First-principles data

Calculations on trigonal HfSn3S3Se5 (P3m1, #156) with HSE03 yield a theoretical band gap of 1.0 eV.
Calculations on rhombohedral Sb2S2Se (R-3m, #166) with r²SCAN+D3(BJ) (remark: without LO-TO splitting) yield a highest zone-center phonon frequency of 282 cm-1.
Calculations on monoclinic AgNCS (P21/m, #11) with HSE06+D3(BJ) yield a theoretical band gap of 3.1 eV. In the lab, AgNCS (C2/c) shows a band gap of 3.4 eV (powder, nanostructure, diffuse reflectance).
With vdW-DF2, we obtain for trigonal WRu5N3 (P3m1, #156) a formation energy of 0.4 eV/atom.